DFT results

DFT-LDA run on SbB2N3 (Fmm2) finished: average volume per atom = 10.9 Å^3/atom
GGA-PBEsol run on K2Na3Br5 (I4/mmm) (remark: without LO-TO splitting) finished: highest Γ-point phonon frequency = 190 cm^-1
GGA-PBEsol run on ceria (CeO2) (Fm-3m), +0.5% biaxial strain in the (001) plane finished: average volume per atom = 13.2 Å^3/atom [measured: unstrained CeO2 (Fm-3m): volume = 13.19 Å³/atom (295 K, diffraction)]
GGA-PBE run on LaPd3 (Pm-3m), on the lattice of ScPd3 finished: electronic density of states near the Fermi level (within about 0.2 eV) = 0.205 states/eV per atom, mean magnitude of the group velocity on the Fermi surface = 8.262 10⁵ m/s, direction-averaged ω_p = 4.877 eV, product of resistivity and electron mean free path, averaged over directions = 17.74 10⁻¹⁶ Ω m²
GGA-PBE run on GaTaCGe (P3m1), (0001)-plane biaxial strain: +2%, cell clamped out of plane finished: calculated E_gap = 0.00 eV
PET-OMAD-S (machine-learned potential) run on Ba2Sb (Pnma) finished: Hill-averaged shear modulus G_H = 12.27 GPa, aggregate Young's modulus Y (VRH) = 31.39 GPa, Poisson's ratio (Hill) = 0.280, longitudinal sound velocity v_l (polycrystalline) = 2.709 km s⁻¹, polycrystalline transverse sound velocity = 1.498 km s⁻¹, Debye characteristic temperature from elastic data = 145.1 K
LDA+U run on cubic perovskite RbMnF3 (Pm-3m), on the lattice of KMnF3 finished: calculated E_gap = 4.13 eV
WC run on InAlS3 (R-3) finished: enthalpy of formation = -0.98 eV atom⁻¹
GGA-PBE run on VCoAg (Imm2), (001) plane strained biaxially by +3% (remark: doubtful) finished: maximum distance from Co to its first-shell neighbors = 2.433 angstrom, strain perpendicular to the (001) plane = -3.486 %
PET-OMat-S (machine-learned potential) run on Pt2Ni2GeSi3 (Pm) (remark: without LO-TO splitting) finished: highest Γ-point phonon frequency = 382 cm^-1
SCAN run on orthorhombic CrVO4 (Cmcm), -1.5% uniaxial strain along [001] finished: net magnetization = 0.50 Bohr magnetons per atom
GGA-PBE run on YInN2 (P4/nmm), (001) plane strained biaxially by +1.5% (remark: without LO-TO splitting) finished: highest Γ-point phonon frequency = 601 cm^-1
GGA-PBE run on Co (Fm-3m) finished: average volume per atom = 11.0 Å^3/atom [measured: volume = 11.17 Å³/atom (diffraction)]
MACE-MPA-0 (machine-learned potential) run on SnGe3Si2P8 (Pm) (remark: without LO-TO splitting) finished: highest Γ-point phonon frequency = 494 cm^-1
GGA-PBEsol run on PdAuAg2 (Pmm2), (001) plane strained biaxially by -1% finished: strain-induced change in total energy = 2.471 meV per atom, average in-plane stress (σ_xx + σ_yy)/2 (tensile > 0) = -2.345 GPa
DFT-LDA run on CoNi2Al3 (P4/mmm) finished: calculated E_gap = 0.00 eV
revPBE run on SrPdF4 (I4/mcm), in the unit cell of BaPdF4 (remark: doubtful) finished: harmonic mean of the directional hole effective masses = 7.569 mₑ
PBE0@PBE run on GaAl2N3 (C222), (100) plane strained biaxially by +3% finished: calculated E_gap = 4.85 eV [measured: GaAl2N3 (alloy, P63mc): band gap = 4.87 eV (film, optical transmittance and reflectance)]
GGA-PBEsol run on Ca2CdNiO6 (P4/mmm) finished: ρ = 4.697 g/cm3, nearest-neighbor distance averaged over all atoms = 2.033 angstrom, length of lattice vector a = 3.958 angstrom, unit cell dimension c = 7.836 angstrom, average nearest-neighbor distance at the 6-coordinate Cd site = 2.049 angstrom
GGA-PBEsol run on V6SiGe (P-6m2) finished: ρ = 6.471 g/cm3, nearest-neighbor distance averaged over all atoms = 2.547 angstrom, length of lattice vector a = 5.264 angstrom, unit cell dimension c = 4.345 angstrom, average nearest-neighbor distance at the 12-coordinate Si site = 2.633 angstrom
PET-OMat-S (machine-learned potential) run on Cd3Zn2Se4Te (Cm) finished: average volume per atom = 28.4 Å^3/atom
GGA-PBE run on Hg2Cd (I4/mmm) finished: ρ = 10.93 g/cm3, length of lattice vector a = 3.137 angstrom, unit cell dimension c = 15.86 angstrom, average nearest-neighbor distance at the 12-coordinate Hg site = 3.355 angstrom [measured: a = 3.966, c = 8.607 Å (MoSi2 type)]
LAK run on NbW3Se8 (Pmm2) (remark: doubtful: it includes the strain energy of another functional's geometry) finished: enthalpy of formation = -0.57 eV atom⁻¹
MACE-MPA-0 (machine-learned potential) run on Hf2Zr3C5 (R-3m) finished: average volume per atom = 13.0 Å^3/atom
GGA-PBEsol run on SrFe2ZrO6 (P4/mmm), at 16 GPa finished: electronic density of states near the Fermi level (within about 0.2 eV) = 0.532 states/eV per atom, spin polarization P close to the Fermi level = -57.60 %, maximum local spin moment = 1.404 μ_B
r2SCAN+D3(BJ) run on alpha-arsenic finished: calculated E_gap = 0.00 eV [measured: As (amorphous): band gap = 1.18 eV (300 K)]
GGA-PBE run on Rb4ZrSe4 (P-43m) (remark: doubtful) finished: harmonic mean of the directional hole effective masses = 5.113 mₑ
GGA-PBE run on FeNiP4 (P4/mmm) finished: average volume per atom = 13.4 Å^3/atom
GGA-PBE run on Al2AsP (P3m1), (10-10) plane strained biaxially by +3% finished: average volume per atom = 23.1 Å^3/atom
GGA-PBEsol run on Mg2ZnO3 (P-3m1), (0001) plane strained biaxially by +2% finished: strain perpendicular to the (0001) plane = -1.059 %
GGA-PBEsol run on lithium ditungstate (P-1) finished: conduction-band effective mass = 3.34 mₑ
PBE+D3(BJ) run on LiCu3 (I4/mmm) finished: electronic density of states near the Fermi level (within about 0.2 eV) = 0.294 states/eV per atom, mean magnitude of the group velocity on the Fermi surface = 9.022 10⁵ m/s